Computed values

Compound, Symmetry, System, experiment, Theory, Result
Al1 Ga1 In2 P3 Sb1, "Cm, No. 8", -, -, SG4, formation energy -0.17 eV per atom
molybdenum mononitride, "P63/mmc, No. 194", uniaxial strain ∥ [0001]: -0.5%, unstrained MoN (hexagonal): density 9.2 g/cm³ (298 K), r2SCAN meta-GGA, a-axis length 2.850 angstrom; c-axis lattice parameter 11.33 angstrom; density ρ 9.162 g cm⁻³; mean distance to the closest neighbouring atom 2.154 angstrom; smallest first-neighbour distance of molybdenum 2.136 angstrom; maximum first-shell Mo–neighbour separation r_max 2.208 angstrom
rutile vanadium dioxide, -, under 4.5 GPa, VO2 (P42/mnm) at ambient pressure: volume 9.77 Å³/atom (diffraction), r2SCAN meta-GGA, V/N 9.6 Å³ per atom
Ce3 Ga1 N1, "Pm-3m, No. 221", -, -, DFT (PBEsol), bulk modulus 82 GPa